r²SCAN+rVV10 predicts that h-BN (P63/mmc) has a mean atomic volume of 8.8 Å³/atom. Experiment gives BN (P63/mmc) a volume of 9.04 Å³/atom (diffraction). r²SCAN+rVV10 gives CaLa2PtO6(010) surface (No. 14) an E_surf of 1.58 J/m². r²SCAN gives Pd3Pt2Sb(131) surface (No. 65) an E_surf of 1.27 J/m². r²SCAN gives KRhCd3(010) surface (No. 74) a work function Φ of 2.89 eV. r²SCAN gives W as a dilute alloying solute in ScHf4N5 (No. 166) an enthalpy of dissolution per W atom of 1.56 eV, a heat of solution of tungsten at its solubility limit of 1.56 eV and a relaxation volume of the W solute of -3.1 Å³. DD-r²SCANH with spin-orbit coupling gives Ag2ZnSnS4 (I-4) a calculated electronic band gap of 1.88 eV. the study of a defect in DD-RSH-CAM (with r²SCAN's lattice and size correction) gives Se vacancy in Mg2ZnSeS2 (Cmc21) a donor ionisation energy E_C − E_D calculated with DD-RSH-CAM of 1.98 eV, a defect acceptor ionization energy E_A − E_V from DD-RSH-CAM of 4.29 eV and a DD-RSH-CAM energy separation between the deepest defect level and the nearer of the VBM and CBM of 1.98 eV. HSE06 gives MgAs4 (No. 92) a calculated electronic band gap of 1.45 eV. r²SCAN predicts that the (101) surface of Ca2Rh3Ge5 (Ibam) has a work function Φ of 4.04 eV. HSE06 predicts that Zn15PtO16 (Cm) has a calculated electronic band gap of 2.05 eV. r²SCAN predicts that the (021) surface of Zr2Ni6Cu (C2/m) (no spin) has an E_surf of 2.32 J/m². r²SCAN gives Ti4AlC3(10-11) surface (No. 194) an E_surf of 2.32 J/m². r²SCAN+rVV10 predicts that Gd2Zr2O7 (Fd-3m) has a formation energy from the elements of -3.81 eV per atom. r²SCAN+rVV10 gives the (010) surface of Sr3GeO (Pnma) (remark: may be polar) an E_surf of 1.00 J/m². r²SCAN gives MgCd (Pmma) a mean atomic volume of 20.9 Å³/atom. Measurements on it find a volume of 21.31 Å³/atom (diffraction). HSE06 gives RbBiCl4 (No. 36) a calculated electronic band gap of 2.73 eV. r²SCAN predicts that ZrMnFe (No. 38) has a shear modulus G of 76 GPa and an elastic modulus (E) of 185 GPa. r²SCAN gives Sc4Ni3Rh (No. 47) a formation energy from the elements of -0.61 eV per atom. r²SCAN gives titanium nitride fluoride (TiNF) (No. 59) (remark: or more) a m*_e along the heaviest axis of 50 m_0 and a largest principal effective mass of holes of 50 m_0. the study of doping limits (r²SCAN+rVV10, against HSE06's band edges) predicts that lead(II) thiocyanate (Pb(SCN)2) (No. 15) has an n-type dopability limit below the conduction-band minimum (CBM) of 1.43 eV and a higher of the two doping limits, each measured into the gap from its band edge of 1.43 eV. HSE06 predicts that Cs3As5O9 (No. 157) has a calculated smallest valence-to-conduction band separation at the same k-point of 4.50 eV and a calculated band gap with SOC of 4.42 eV. r²SCAN predicts that ScHf2N3 (No. 71) has a bulk modulus B_0 of 260 GPa. r²SCAN predicts that Pd3Te2(100) surface (No. 63) has an E_surf of 0.58 J/m². r²SCAN+rVV10 gives Ag2HgGeSe4 (No. 82) (elements: metals) an E_form of the lowest-energy stoichiometric antisite pair of 0.11 eV.